{"compound": "Sr2TiRuO6", "space_group": "P4/mmm", "system": "at 2 GPa", "method": "DFT-PBE", "V/N [A^3/atom]": 12.1}
{"compound": "rhombohedral FeF3", "method": "DFT-r2SCAN", "V/N [A^3/atom]": 12.5, "experiment": "volume = 12.98 Å³/atom (diffraction)"}
{"compound": "WMoS2Se2", "space_group": "P3m1", "system": "-2% biaxial strain in the (0001) plane", "method": "PET-OMat-S+D3(BJ) (machine-learned potential)", "V/N [A^3/atom]": 18.1}
{"compound": "PtRhAl2", "space_group": "P4/mmm", "system": "P = 12 GPa", "method": "DFT-PBEsol", "V/N [A^3/atom]": 13.0}
{"compound": "Sn2GeSe6", "space_group": "P-31m", "method": "DFT (LDA)", "V/N [A^3/atom]": 23.8}
{"compound": "PbSiGe2", "space_group": "R3m", "system": "ε_[0001] = +0.8%, uniaxial", "method": "DFT-PBEsol", "V/N [A^3/atom]": 26.4}
{"compound": "Sn5Ge4C", "space_group": "R3m", "method": "SevenNet-l3i5 (machine-learned potential)", "V/N [A^3/atom]": 26.7}
{"compound": "ordered Sn0.1Si0.4Ge0.5", "space_group": "R3m", "method": "MACE-MPA-0 (machine-learned potential)", "V/N [A^3/atom]": 23.1}
{"compound": "CoCuAl3", "space_group": "I4mm", "system": "+2% biaxial strain in the (001) plane", "method": "DFT-PBE", "V/N [A^3/atom]": 13.4}
{"compound": "TaTiAl2", "space_group": "I4/mmm", "method": "PET-OMAD-S (machine-learned potential)", "V/N [A^3/atom]": 16.0}
{"compound": "K2ZrWSe6", "space_group": "P4/mmm", "method": "DFT-PBEsol", "V/N [A^3/atom]": 26.4}
{"compound": "ordered Ga0.5Al0.5Sb", "space_group": "P3m1", "method": "PBE+D3(BJ)", "V/N [A^3/atom]": 29.3}
{"compound": "Mn2FeGe", "space_group": "Ama2", "system": "-1.5% uniaxial strain along [001]", "method": "SevenNet-0 (machine-learned potential)", "V/N [A^3/atom]": 11.8}
{"compound": "ScIn2GaO6", "space_group": "R3", "system": "-3% (0001) biaxial strain", "method": "DFT-PBE", "V/N [A^3/atom]": 11.7}
{"compound": "ordered Ge0.75Si0.25O2", "space_group": "Immm", "method": "PET-OMat-S+D3(BJ) (machine-learned potential)", "V/N [A^3/atom]": 9.2}
{"compound": "Ti2Nb5", "space_group": "C2/m", "system": "+1% (001) biaxial strain", "method": "MACE-MPA-0 (machine-learned potential)", "V/N [A^3/atom]": 18.0}
{"compound": "RbPbBr3", "space_group": "Pm-3m", "system": "at 2 GPa", "method": "PW91", "V/N [A^3/atom]": 39.0}
{"compound": "FeCoPtNi", "space_group": "Pmmm", "system": "ε_[010] = -1%, uniaxial", "method": "DFT-PBEsol", "V/N [A^3/atom]": 11.9}
{"compound": "Tm2MnS3Se", "space_group": "Cmc21", "method": "DFT-PBE", "V/N [A^3/atom]": 21.6}
{"compound": "TiSi", "space_group": "Cmmm", "system": "initial space group Amm2", "method": "DFT-PBEsol", "V/N [A^3/atom]": 14.1}
{"compound": "RbLiPb2Cl6", "space_group": "P4/mmm", "system": "at 3 GPa", "method": "SevenNet-0 (machine-learned potential)", "V/N [A^3/atom]": 32.3}
{"compound": "CaTaNb2O6", "space_group": "Amm2", "system": "-1.5% biaxial strain in the (100) plane", "method": "CHGNet 0.3.0 (machine-learned potential)", "V/N [A^3/atom]": 11.9}
{"compound": "TiSnWSe6", "space_group": "Cm", "method": "PBE+D3(BJ)", "V/N [A^3/atom]": 21.9}
{"compound": "ZrVN", "space_group": "Pmn21", "method": "DFT-PBE", "V/N [A^3/atom]": 13.2}